{"compound": "tetragonal Nb3Mo", "space_group": "P4/mmm, no. 123", "system": "neutral missing Nb atom (next to 8 Nb), Mo-rich environment, 32 atoms per supercell", "method": "PET-OMat-S (machine-learned potential)", "formation energy [eV]": 2.53}
{"compound": "cubic BaPbUCoO6", "space_group": "F-43m, no. 216", "method": "PBEsol+U", "remark": "doubtful: the cell and its end members may not have kept one structure", "energy of mixing from Ba2UCoO6 and Pb2UCoO6 in the Fm-3m structure [meV/atom]": 1.188}
{"compound": "Ta2Nb5", "space_group": "I4/mmm", "system": "neutral Nb vacancy (site 3 of 3), 35-atom cell, Nb-rich", "method": "r2SCAN+SOC", "formation energy [eV]": 2.92}
{"compound": "(110) β-PbO2 surface", "system": "d_slab = 14.1 Å", "method": "HSE06", "ionization energy [eV]": 8.45}
{"compound": "tetragonal Fe2PtAu", "space_group": "P4/mmm, no. 123", "method": "r2SCAN", "computed band gap [eV]": 0.00}
{"compound": "monoclinic CaZr5N6", "space_group": "C2/m, no. 12", "method": "HISS", "computed band gap [eV]": 0.00}
{"compound": "monoclinic ordered GeS0.375Se0.375Te0.25", "space_group": "Cm, no. 8", "system": "2D slab, 2-layer-thick film", "method": "HISS", "computed smallest direct gap [eV]": 1.627}
{"compound": "orthorhombic PdPtF8", "space_group": "Imm2, no. 44", "method": "SCAN+rVV10", "volume [Å³/atom]": 12.3}
{"compound": "TiSi7C8", "space_group": "Cm", "method": "HSE06", "computed widest gap near the Fermi level [eV]": 2.499, "computed gap between filled and empty levels [eV]": 2.499}
{"compound": "hexagonal Sc3Hf3MnBi2", "space_group": "P-62m, no. 189", "system": "neutral missing Hf atom, 27 atoms per supercell, pure elements as reference", "method": "HSE06", "remark": "doubtful: it includes the strain energy of another functional's geometry", "formation energy [eV]": 1.60}
{"compound": "(101) tetragonal Ba4SnP surface", "space_group": "P4/mmm, no. 123", "system": "d_slab = 18.2 Å", "method": "r2SCAN", "surface energy [J/m2]": 0.35}
{"compound": "(001) A15 Fe surface", "space_group": "Pm-3n, no. 223", "system": "d_slab = 7.2 Å", "method": "r2SCAN+rVV10", "work function [eV]": 3.89, "experiment": "Fe (Im-3m): work function 4.67 eV ((001) face)"}
{"compound": "(100) monoclinic Pd3InSn surface", "space_group": "C2/m, no. 12", "system": "d_slab = 19.4 Å", "method": "r2SCAN", "mean distance to the nearest neighbour [Å]": 2.686, "distance between the film's outermost nuclei [Å]": 17.87, "shortest distance between two atoms [Å]": 2.617}
{"compound": "cubic AgCu4Sn", "space_group": "F-43m, no. 216", "system": "Al substitutional on Sn, 1/4 substitution", "method": "LDA", "density of states within about 0.4 eV of the Fermi level [states/eV per atom]": 0.371}
{"compound": "monoclinic Fe2Ir4Pt3", "space_group": "C2/m, no. 12", "method": "r2SCAN", "remark": "not the ground state", "density of states within about 0.4 eV of the Fermi level [states/eV per atom]": 0.879, "spin polarisation near the Fermi level [%]": 1.23, "largest spin moment on one atom [μB]": 3.389}
{"compound": "(010) monoclinic Ag2AlTe3 surface", "space_group": "Cc, no. 9", "system": "d_slab = 6.6 Å", "method": "r2SCAN", "mean distance to the nearest neighbour [Å]": 2.628, "distance between the film's outermost nuclei [Å]": 5.080, "shortest distance between two atoms [Å]": 2.569}
{"compound": "MnAsS4", "space_group": "C2/m", "method": "HSEsol", "net magnetic moment [μB/atom]": 0.38}
{"compound": "cubic HInO2", "space_group": "P2_13, no. 198", "system": "neutral missing In atom, calculated in a cell of 64 atoms", "method": "HSE06", "mean outward shift of the defect site's first shell of neighbours [Å]": 0.108, "largest shift of a host atom [Å]": 1.482}
{"compound": "tetragonal La5CSe4", "space_group": "I4, no. 79", "system": "Te substitutional on Se, 1/12 substitution", "method": "r2SCAN+SOC", "density of states within about 0.4 eV of the Fermi level [states/eV per atom]": 0.465}
{"compound": "(110) tetragonal Ru2CoCuAl2 surface", "space_group": "P4/mmm, no. 123", "system": "d_slab = 4.1 Å", "method": "r2SCAN", "net magnetic moment [μB/atom]": 0.47}
{"compound": "cubic Ra2LaOsO6", "space_group": "Fm-3m, no. 225", "method": "r2SCAN", "remark": "not the ground state", "net magnetic moment [μB/atom]": 0.30}
{"compound": "CsAuH3", "space_group": "I4/mmm", "system": "(100) surface, 12.5 Å film", "method": "r2SCAN", "ionization energy [eV]": 5.42}
{"compound": "HfCuAl2", "space_group": "P4/mmm", "system": "neutral Hf vacancy, 32-atom cell, from the pure elements", "method": "SG4", "remark": "doubtful: it includes the strain energy of another functional's geometry", "formation energy [eV]": 2.69}
{"compound": "(110) cubic TiNb3 surface", "space_group": "Fm-3m, no. 225", "system": "d_slab = 18.4 Å", "method": "r2SCAN", "mean distance to the nearest neighbour [Å]": 2.778, "distance between the film's outermost nuclei [Å]": 16.16, "shortest distance between two atoms [Å]": 2.689}